Simulation summary

## orthorhombic Cu2In2O5 [Pna2_1]
r²SCAN+U results
largest atomic moment: 0.67 μB
magnetisation: 0.00 T
lead of parallel spins over the best other order: -1 meV per magnetic atom

## trigonal KCOF3 [P-3m1]
r²SCAN+rVV10 results
magnetic moment: 0.00 μB per atom

## orthorhombic CuGeO3
r²SCAN+U+rVV10 results
theoretical least direct gap: 2.66 eV
expt.: CuGeO3 (dehydrated dioptase type, R-3): band gap = 3.47 eV (powder, 300 K, UV-VIS reflectance)

## tetragonal Li2BeSiS4 [I-42m]
HSE results
magnetic moment: 0.00 μB per atom

## monoclinic Cs2CdGeTe4 [C2/c]
HSE results
theoretical least direct gap: 1.31 eV
theoretical band gap with spin-orbit coupling: 1.18 eV

## LiAg2SbSeS3 [P21/c]
at 0 K, the Pockels tensor results
largest clamped Pockels coefficient r: 0.00 pm/V
clamped n³r over the permittivity along the field in the best direction: 0.00 pm/V
largest clamped n³r: 0.00 pm/V

## triclinic Ti5Ta3N9 [P1]
r²SCAN results
theoretical band gap: 0.00 eV

## rhombohedral TaV3O6 [R3], temperature: 300
Boltzmann equation in r²SCAN+U results
remark: without scattering by spins
mean lattice thermal conductivity in r2SCAN+U at 300 K: 14.3 W/(m K)
lattice thermal conductivity in its worst direction at 300 K by the Boltzmann equation in r2SCAN+U: 13.82 W/(m K)
ratio of the best direction's lattice thermal conductivity to the worst's at 300 K by the Boltzmann equation in r2SCAN+U: 1.11

## monoclinic Cs5KTi2O7 [P2_1], temperature: 300
r²SCAN results
lattice thermal conductivity along c at 300 K by the Boltzmann equation in r2SCAN: 0.44 W/(m K)

## orthorhombic NOF [Pnma], (210) surface plane
r²SCAN+rVV10 results
surface energy: 0.13 J/m²

## tetragonal SrNbO3
r²SCAN results
width of the clear window above the lowest plasmon: 2.75 eV
width of the hyperbolic range of photon energy: 0.00 eV
chroma C*: 83
lightness L*: 60
redness a*: 50
yellowness b*: 65

## Y3InC2 [Cmcm]
r²SCAN results
density: 5.13 g/cm³
energy above competing phases: 105 meV/atom
cohesive energy: 5.50 eV/atom
states at Fermi level: 0.46 per eV per atom

## Ra2LuTaO6 [P-3m1]
PBE0 results
formation energy: -3.19 eV per atom

## trigonal Sr3FeVReO9 [P-3m1]
r²SCAN results
magnetic moment: 0.27 μB per atom

## monoclinic NaNiO2
r²SCAN+U results
shear modulus: 81 GPa
Young's modulus: 199 GPa

## monoclinic As2Te2Se [P2_1]
rev-vdW-DF2 results
density: 5.64 g/cm³
energy above competing phases: 71 meV/atom

## monoclinic Ca2Tm3As3TeS [Cm]
r²SCAN results
volume: 25.1 Å³ per atom

## TlAgS2 [I-42d], temperature: 300
Boltzmann equation in the hybrid HSE06 results
mean lattice thermal conductivity in HSE06 at 300 K: 2.24 W/(m K)
lattice thermal conductivity in its worst direction at 300 K by the Boltzmann equation in HSE06: 2.13 W/(m K)
ratio of the best direction's lattice thermal conductivity to the worst's at 300 K by the Boltzmann equation in HSE06: 1.15
mean width of the phonons, as a share of their frequency, at 300 K by the Boltzmann equation in HSE06: 3.20 %
share of the lattice thermal conductivity that is tunnelling between modes at 300 K by the Boltzmann equation in HSE06: 5.00 %

## rhombohedral HfO2 [R-3]
HSE06+D3 results
theoretical least direct gap: 6.21 eV
density: 9.59 g/cm³
energy above competing phases: 156 meV/atom
expt.: HfO2 (monoclinic, P21/c): smallest direct gap = 5.61 eV (powder, 300 K, diffuse reflectance); HfO2 (phase not stated): density = 10 g/cm³

## tetragonal Cu2AlBSe4 [I-4]
r²SCAN results
lattice thermal conductivity along a at 300 K by the Boltzmann equation in r2SCAN: 4.87 W/(m K)
lattice thermal conductivity along b at 300 K by the Boltzmann equation in r2SCAN: 4.87 W/(m K)
lattice thermal conductivity along c at 300 K by the Boltzmann equation in r2SCAN: 5.37 W/(m K)
free path beyond which half of the heat is carried at 300 K by the Boltzmann equation in r2SCAN: 112.2 nm
mean lattice thermal conductivity with one isotope of each element at 300 K by the Boltzmann equation in r2SCAN: 5.12 W/(m K)
share of the heat-carrying phonons' scattering that is by four-phonon collisions at 300 K by the Boltzmann equation in r2SCAN: 8.6 %

## K2SiS4 [C2]
r²SCAN results
shear modulus: 6 GPa
Young's modulus: 16 GPa

## tetragonal Gd2Y2O4TeF2 [I4/mmm]
r²SCAN results
largest atomic moment: 6.85 μB
magnetisation: 0.00 T
lead of parallel spins over the best other order: -3 meV per magnetic atom

## orthorhombic SmInS3 [Pnma]
HSE06+D3 results
density: 5.99 g/cm³
energy above competing phases: 42 meV/atom
expt.: SmInS3 (orthorhombic, Pbam): density = 5.08 g/cm³ (directly measured density)

## Mn2PdF6 [Cm]
r²SCANh results
formation energy: -2.50 eV per atom